DFT results

RPBE run on NaKHCl [I-4m2] finished: E_f = -0.92 eV atom⁻¹
PET-OMat-S+D3(BJ) (machine-learned potential) run on CdP4 [P21/c] finished: E_f = -0.06 eV atom⁻¹
PBE+D3(BJ) run on InTe [R3m, #160] finished: E_f = -0.27 eV atom⁻¹; vs expt.: InTe (I4/mcm): formation enthalpy = -71.2 kJ/mol (298.15 K, direct synthesis in a calorimetric bomb)
rev-vdW-DF2 run on GeGaSbTe4 [R3m, #160] finished: E_f = -0.12 eV atom⁻¹
PET-OMAD-S (machine-learned potential) run on CsTlMg2Cl6 [P-6m2, #187] finished: E_f = -1.77 eV atom⁻¹
PBE+D3(BJ) run on GaAl4P5 [R3m] (remark: doubtful: it includes the strain energy of another functional's geometry) finished: E_f = -0.54 eV atom⁻¹
vdW-DF run on Mg3ZnSi2O8 [P-3m1, #164] finished: E_f = -2.69 eV atom⁻¹
PBEsol run on YScInN3 [I4mm] finished: E_f = -1.20 eV atom⁻¹
PBEsol run on ordered Ge0.75Si0.25 [P63mc, #186] finished: E_f = 0.02 eV atom⁻¹
r²SCAN+rVV10 run on Mn4CoIr3Si4 [Pm] (remark: doubtful: it includes the strain energy of another functional's geometry) finished: E_f = -0.60 eV atom⁻¹
PET-OMAD-S (machine-learned potential) run on ordered WGe0.5Si1.5 [Cmmm, #65] finished: E_f = -0.32 eV atom⁻¹
PBE run on Na2HgSn [F-43m, #216] (remark: doubtful: it includes the strain energy of another functional's geometry) finished: E_f = -0.20 eV atom⁻¹